Computed values

## C7H11NO4 (space group P2_1), pressure: 4 GPa
DD-r2SCANH results
computed lowest direct band-gap energy E_dir: 8.047 eV

## MgBePbGeAs4 (space group C2)
SOGGA11-X results
remark: doubtful
computed lowest direct band-gap energy E_dir: 2.295 eV

## BiSbO4 (bismuth antimonate) (space group I4_1/amd)
DSH results
computed lowest direct band-gap energy E_dir: 4.313 eV

## Hf2TiSiO8 (space group P2/m), at 6 GPa
optB88-vdW results
computed lowest direct band-gap energy E_dir: 2.233 eV

## Xe (space group Im-3m), at 1 GPa
HSE06+D3 results
computed lowest direct band-gap energy E_dir: 7.437 eV
median of the energy distribution of optical transitions: 11.26 eV
expt.: Xe (solid, Fm-3m) at ambient pressure: band gap 9.33 eV

## LaYO3 (lanthanum yttriate) (space group P3m1)
HSE06 results
computed lowest direct band-gap energy E_dir: 6.010 eV

## C19H14F6N2 (space group P-1), at 0.5 GPa
DD-RSH-CAM results
computed lowest direct band-gap energy E_dir: 4.539 eV

## TiZrO4 (space group C2/m), under uniaxial strain of -3% in the [001] direction
HSE06 results
computed lowest direct band-gap energy E_dir: 4.876 eV
median of the energy distribution of optical transitions: 8.844 eV
expt.: unstrained TiZrO4 (alloy, Pbcn): band gap 3.65 eV (diffuse reflectance at room temperature)

## LiAgGaBO4 (space group I-4)
vdW-DF-cx results
computed lowest direct band-gap energy E_dir: 2.409 eV

## Ga5InN6 (space group P2/m)
HSEsol results
computed lowest direct band-gap energy E_dir: 1.804 eV

## CIN (space group R3m), pressure: 4 GPa
HSE06+D3 results
computed lowest direct band-gap energy E_dir: 5.346 eV
hole effective mass (harmonic mean over directions): 2.289 mₑ

## CH4N2S (thiocarbamide) (space group P2_1/c)
vdW-DF3-opt1 results
computed lowest direct band-gap energy E_dir: 4.285 eV

## Zn4SiGe3O12 (space group Cm), +3% equibiaxial strain in (010), other strain components zero
PBEsol results
computed lowest direct band-gap energy E_dir: 2.594 eV

## zinc-blende BeSe (space group F-43m), -2% biaxial strain in the (111) plane
WC results
computed lowest direct band-gap energy E_dir: 4.222 eV
expt.: unstrained BeSe (zincblende, F-43m): smallest direct gap 5.5 eV (direct gap at zone centre)

## Cs2MgGe (space group Cmcm)
HSE06 results
computed lowest direct band-gap energy E_dir: 0.474 eV

## B3 zinc monoxide
HSE06 results
computed lowest direct band-gap energy E_dir: 2.388 eV
median of the energy distribution of optical transitions: 9.126 eV
expt.: band gap 3.27 eV (zinc blende)

## GeSi4C5 (space group P3m1)
GW (G₀W₀@r2SCAN) results
computed lowest direct band-gap energy E_dir: 4.133 eV

## Mg4Mo3WN8 (space group Imm2), -3% (001) biaxial strain
HSE06 results
computed lowest direct band-gap energy E_dir: 2.098 eV

## CuCNS (space group P63mc)
GW (G₀W₀@PBE) results
computed lowest direct band-gap energy E_dir: 3.185 eV
expt.: CuCNS (rhombohedral beta-CuCNS, R3m): smallest direct gap 3.84 eV (film, UV-vis absorption)

## KInBr3 (space group R3), on the lattice of KInCl3
evGW0@r2SCAN results
computed lowest direct band-gap energy E_dir: 3.112 eV

## Cd6S2SeTe3 (space group P3m1), -2.4% (10-10) biaxial strain
HSEsol results
computed lowest direct band-gap energy E_dir: 0.691 eV

## LiTaO3 (lithium metatantalate) (space group Cmmm)
N12-SX results
computed lowest direct band-gap energy E_dir: 4.636 eV
hole effective mass (harmonic mean over directions): 1.976 mₑ
expt.: LiTaO3 (R3c): smallest direct gap 4.9 eV (298 K)

## BaCr2O5 (space group Pmmn), under uniaxial strain of +1.5% in the [001] direction
LDA results
remark: doubtful: the gap is so narrow that the bands may be crossed or inverted
computed lowest direct band-gap energy E_dir: 0.119 eV

## 1T-platinum disulphide
DSH results
computed lowest direct band-gap energy E_dir: 1.556 eV

## BaCu2Se2 (space group Pnma), +3% (001) biaxial strain
evGW@r2SCAN results
computed lowest direct band-gap energy E_dir: 1.305 eV
median of the energy distribution of optical transitions: 4.713 eV
expt.: BaCu2Se2 (Pnma): optical gap 1.8 eV (roughly, at room temperature, by optical transmission and diffuse reflectance, on a polycrystal)

## C4H3N3 (space group Pc), pressure: 3 GPa
RS-DDH results
computed lowest direct band-gap energy E_dir: 6.775 eV

## Ba6SiGeO2 (space group I-42m)
r2SCAN results
computed lowest direct band-gap energy E_dir: 0.218 eV

## CsLaSi2O6 (space group P4/mmm)
HSE06 results
computed lowest direct band-gap energy E_dir: 2.973 eV

## Ba3SnTe4 (space group Pmm2)
GAM results
computed lowest direct band-gap energy E_dir: 1.192 eV

## HfSi2O6 (space group C222), at the lattice parameters of GeSi2O6
r2SCAN results
computed lowest direct band-gap energy E_dir: 5.341 eV

## 21R-carborundum, +2.25% [1-100]/[11-20] shear strain
PBEsol results
computed lowest direct band-gap energy E_dir: 2.774 eV
expt.: unstrained SiC (3C, F-43m): smallest direct gap 6.0 eV (298 K)

## K2Ti4O9 (potassium tetratitanate) (space group C2/m), pressure: 16 GPa
r2SCAN+D3(BJ) results
computed lowest direct band-gap energy E_dir: 3.614 eV
expt.: K2Ti4O9 (C2/m) at ambient pressure: band gap 3.54 eV (optical absorption edge)